Calculations on tetragonal NaCuSe [P4/nmm] with WC yield a formation energy of -0.60 eV per atom.
Calculations on trigonal TiHfN2 [P3m1] (cell parameters taken from TiMoN2) with GGA-PBE yield a mean distance to the nearest neighbour of 1.955 Å and a mean distance from the Hf site to its 4 nearest neighbours of 2.075 Å.
With r²SCAN, we obtain for orthorhombic CdAs [Pbca] a volume of 24.0 Å³ per atom.
Calculations on CsSrBr3 [P1] (at 2 GPa) with GGA-PBE yield a lattice constant a of 5.838 Å, a lattice constant b of 5.838 Å, a lattice constant c of 5.838 Å, a density of 3.841 g/cm³, a mean distance to the nearest neighbour of 3.156 Å and a shortest distance from Sr to its first shell of neighbours of 2.918 Å.
With SevenNet-0 (machine-learned potential), we obtain for monoclinic GaAlTe3 [C2/m] (remark: without LO-TO splitting) a highest zone-center phonon of 240 cm⁻¹.
With PBEsol0, we obtain for tetragonal SrCaTi2O6 [I4mm] a calculated band gap of 4.24 eV.
Experimentally, unstrained Si3N4 (beta, P63/m) has a highest zone-centre phonon of 1045 cm⁻¹ (ceramic, 300 K, micro-Raman). Calculations on cubic Si3N4 [I-43d] (cell parameters taken from Ge3N4) with MACE-MPA-0 (machine-learned potential) (remark: without LO-TO splitting) yield a highest zone-center phonon of 687 cm⁻¹.
Calculations on an atomically thin sheet of MnBi2Te4 with GGA-PBEsol yield an electron affinity of 4.16 eV.
With r²SCAN, we obtain for hexagonal Ti2Co2GeSi [P-6] (uniaxial strain ∥ [0001]: +1.5%) a lattice constant a of 6.016 Å, a lattice constant c of 7.562 Å, a density of 6.606 g/cm³, a mean distance to the nearest neighbour of 2.407 Å, a shortest distance from Ti to its first shell of neighbours of 2.573 Å and a longest distance from Ti to its first shell of neighbours of 3.131 Å.
With PET-OMat-S (machine-learned potential), we obtain for orthorhombic AgCuNiSn [Pmm2] (+3% strain along the [001] axis, no transverse cell relaxation) an energy relative to the unstrained cell of 5.136 meV/atom and a uniaxial stress, positive in tension of 3.355 GPa.
Calculations on an atomically thin sheet of Hf2VSe6 (biaxially strained in plane by -1%) with GGA-PBE yield a density of states within about 0.2 eV of the Fermi level of 0.505 states/eV per atom, a spin polarisation near the Fermi level of 81.91 %, a largest spin moment on one atom of 1.233 μB, an energy relative to the unstrained cell of 1.860 meV/atom and a mean in-plane stress, positive in tension of -0.779 N/m.
In the lab, Ag3Sn (Pmmn) shows a = 2.99, c = 4.81 Å (on the paper's own axes). In the lab, unstrained Ag3Sn (Pmmn) shows a density of 9.83 g/cm³ (aged filings). With GGA-PBE, we obtain for ε-Ag3Sn (uniaxial strain ∥ [100]: +1.5%) a lattice constant a of 4.962 Å, a lattice constant b of 6.047 Å, a lattice constant c of 5.202 Å, a density of 9.412 g/cm³, a mean distance to the nearest neighbour of 2.968 Å and a shortest distance from Ag to its first shell of neighbours of 2.960 Å.
Calculations on tetragonal Pt4CuAl10 [I4/mmm] with SevenNet-l3i5 (machine-learned potential) yield a lowest optical phonon at the zone centre (negative if imaginary) of 33.35 cm⁻¹.
Calculations on CdI2-type HfSe2 (uniaxial strain ∥ [11-20]: -1.5%) with PET-OMat-S+D3(BJ) (machine-learned potential) yield a volume of 24.0 Å³ per atom.
Calculations on Li2AgPb [F-43m] with GGA-PBEsol yield a density of states within about 0.2 eV of the Fermi level of 0.266 states/eV per atom and a mean Fermi velocity of 10.16 10⁵ m/s.
Calculations on tetragonal Hf3SnO8 [P4/mmm] with GW (G0W0 from PBE) yield a calculated band gap of 2.71 eV.
With revPBE, we obtain for Ba2AlTaO6 [P4/mmm] (remark: doubtful: it includes the strain energy of another functional's geometry) a formation energy of -2.88 eV per atom.
Calculations on tetragonal Sc5AlN6 [P4/mmm] with PET-OMat-S+D3(BJ) (machine-learned potential) (remark: without LO-TO splitting) yield a highest zone-center phonon of 777 cm⁻¹.
Experimentally, AlSb (F-43m) has a volume of 28.86 Å³/atom (diffraction). With GGA-PBEsol, we obtain for wurtzite AlSb a volume of 29.3 Å³ per atom.
With GGA-PBE, we obtain for rhombohedral Li2TaNbO6 [R-3] (at 3 GPa) a lattice constant a of 5.171 Å, a lattice constant c of 13.78 Å, a density of 5.989 g/cm³, a mean distance to the nearest neighbour of 1.980 Å, a shortest distance from Li to its first shell of neighbours of 1.978 Å and a longest distance from Li to its first shell of neighbours of 1.978 Å.
With HSE, we obtain for a sheet of Sn2S3Se (+6% uniaxial strain along a shortest lattice vector) a calculated smallest direct gap of 1.837 eV.
Calculations on rhombohedral GaAlSb2 [R3m] with GGA-PBEsol yield a density of 4.877 g/cm³, a mean distance to the nearest neighbour of 2.655 Å, a lattice constant a of 4.346 Å, a lattice constant c of 42.49 Å and a mean distance from the Sb site to its 4 nearest neighbours of 2.659 Å.
As measured, WSe2 (P63/mmc) has a band gap of 1.2 eV (n-type). With GW (G0W0 from PBE), we obtain for 2H-WSe2 (+3.6% equibiaxial strain in (0001), other strain components zero) a calculated band gap of 1.11 eV.
Calculations on monoclinic BaBiO3 [C2/m] (+0.5% biaxial strain in the (001) plane) with r²SCAN yield an energy relative to the unstrained cell of 0.373 meV/atom and a mean in-plane stress, positive in tension of 0.921 GPa.